Calculations on MoNi [P21/m] with r2SCAN yield an energy of formation of 0.00 eV/atom.
With r2SCAN, we obtain for RbMgAgTe2 [I-4m2] (+0.5% uniaxial strain along [001]) (remark: without LO-TO splitting) a top optical phonon of 251 cm-1.
With r2SCAN+D3(BJ), we obtain for gamma-GaSe [R3m] a volume of 24.5 Å³/atom. Experiment gives GaSe (P63/mmc) a volume of 24.24 Å³/atom (diffraction).
Calculations on RhZn2Al [I-4m2] with PET-OMat-S (machine-learned potential) yield a shear modulus (Hill average) of 46.16 GPa, a Young's modulus (Hill average) of 123.9 GPa, an elastic constant C11 of 158.1 GPa, an elastic constant C12 of 136.9 GPa, an elastic constant C13 of 97.31 GPa and an elastic constant C33 of 199.6 GPa.
Calculations on K3Na6AsP2 [Immm] with LDA yield a volume of 22.1 Å³/atom.
With r2SCAN+D3(BJ)+SOC, we obtain for BaHgSe2 [Amm2] (+2% uniaxial strain along [100]) a volume of 31.4 Å³/atom. In experiments on unstrained BaHgSe2 (Pmc21), the volume is 30.76 Å³/atom (153 K, diffraction).
With r2SCAN+D3(BJ), we obtain for GePTe3 [R-3] (-1.5% biaxial strain in the (0001) plane) (remark: doubtful: it relaxed to a cell whose proportions differ from the given one's by over 8%) a volume of 31.8 Å³/atom.
With r2SCAN+D3(BJ), we obtain for scheelite-type ScVO4 [I41/a] a static permittivity of 21.2.